YNa5Se2S2 (P2_1) / DFT-PBEsol / mean atomic volume 24.9 A^3/atom
Mo6BaS8 Chevrel phase, +0.8% biaxial strain in the (0001) plane / DFT-PBEsol / mean atomic volume 19.2 A^3/atom; vs expt.: unstrained Mo6BaS8 (R-3): volume 19.54 Å³/atom (177 K, diffraction)
trigonal selenium (P3_121), +1% uniaxial strain along [11-20] / PBE+D3+SOC (remark: doubtful: it relaxed to a cell whose proportions differ from the given one's by over 8%) / mean atomic volume 25.0 A^3/atom; vs expt.: unstrained Se (P3121): volume 26.10 Å³/atom (diffraction)
AlNbTiC (P-6m2), +1% uniaxial strain along [0001] / DFT-PBEsol / mean atomic volume 14.0 A^3/atom
GaIn3PSb3 (Amm2) / PET-MAD-S 1.6 (machine-learned potential) / mean atomic volume 31.0 A^3/atom
Al2NiTa (I-4m2), +2% uniaxial strain along [110] / PET-MAD-S 1.6 (machine-learned potential) / mean atomic volume 14.6 A^3/atom
LiSbZr2O6 (P4/mmm) / DFT-PBE / mean atomic volume 13.9 A^3/atom
Al3Mn2Si2 (Pnma) / DFT-PBE / mean atomic volume 13.5 A^3/atom
Ba2OTe (P3m1) / PBE+D3(BJ) / mean atomic volume 38.3 A^3/atom; vs expt.: Ba2OTe (P4/nmm): volume 31.49 Å³/atom (200 K, diffraction)
NiRu (P4/mmm) / DFT-r2SCAN / mean atomic volume 12.1 A^3/atom
SnGeSi (Pmm2), -1.5% uniaxial strain along [001] / GFN1-xTB (tight binding) / mean atomic volume 25.9 A^3/atom
ZnAgZrC2 (I-4m2), at 1.5 GPa / MACE-MPA-0 (machine-learned potential) / mean atomic volume 18.8 A^3/atom
layered perovskite TiLaKO4, -1.6% biaxial strain in the (001) plane / SevenNet-0 (machine-learned potential) / mean atomic volume 14.4 A^3/atom; vs expt.: unstrained TiLaKO4 (P4/nmm): volume 14.20 Å³/atom (298 K, diffraction)
WGeSiO6 (P2), +2% biaxial strain in the (001) plane / DFT-PBE / mean atomic volume 16.9 A^3/atom
AlCu2ScO4 (C2/m) / DFT-PBEsol / mean atomic volume 11.3 A^3/atom
Ca4CBr4 (I4/mmm) / DFT-PBEsol / mean atomic volume 24.1 A^3/atom
L12 FeNi3 (Pm-3m), -4.5% biaxial strain in the (001) plane / MEAM (force field) / mean atomic volume 10.7 A^3/atom; vs expt.: unstrained FeNi3 (Pm-3m): volume 11.14 Å³/atom (diffraction)
AlIn2N3 (Cmc2_1), at 5 GPa / DFT-PBE / mean atomic volume 13.5 A^3/atom
rutile-type iridium oxide / optB88-vdW / mean atomic volume 10.8 A^3/atom; vs expt.: volume 10.68 Å³/atom (diffraction)
ordered GaSb0.75As0.25 (Cm), +2% biaxial strain in the (001) plane / BLYP+D3 / mean atomic volume 29.9 A^3/atom
hexagonal zinc sulfide, started as wurtzite / DFT-PBEsol / mean atomic volume 19.2 A^3/atom; vs expt.: volume 19.81 Å³/atom (diffraction)
HfSi6C4Ge3 (R3m) / DFT-PBE / mean atomic volume 14.8 A^3/atom
Y3TlP4 (Pm-3m) / DFT-r2SCAN / mean atomic volume 23.2 A^3/atom
ordered In0.75Ga0.25P (P3m1), +1% uniaxial strain along [1-100] / SevenNet-0 (machine-learned potential) / mean atomic volume 25.1 A^3/atom
CrB-type AlHf, at 20 GPa / PET-OMAD-S (machine-learned potential) / mean atomic volume 16.2 A^3/atom
SnZrPb2O6 (P4mm), -2.25% biaxial strain in the (100) plane / DFT-PBEsol / mean atomic volume 13.7 A^3/atom
ordered Pd2Ge0.75Si0.25 (Pmm2) / DFT-PBEsol / mean atomic volume 14.4 A^3/atom
Au2LiCsCl6 (I-4m2), at 3 GPa / SevenNet-0 (machine-learned potential) / mean atomic volume 26.8 A^3/atom
tetragonal strontium tungstate / SCAN / mean atomic volume 14.6 A^3/atom
B2 ZnEr (Pm-3m) / DFT-PBEsol / mean atomic volume 21.5 A^3/atom
alumina (R-3), -0.8% biaxial strain in the (0001) plane / rigid-ion Morse (force field) / mean atomic volume 8.5 A^3/atom; vs expt.: unstrained Al2O3 (R-3c): volume 8.47 Å³/atom (diffraction)
ReSTe (R3m) / optB88-vdW / mean atomic volume 21.6 A^3/atom; vs expt.: ReSTe (F-43m): volume 21.11 Å³/atom (296 K, diffraction)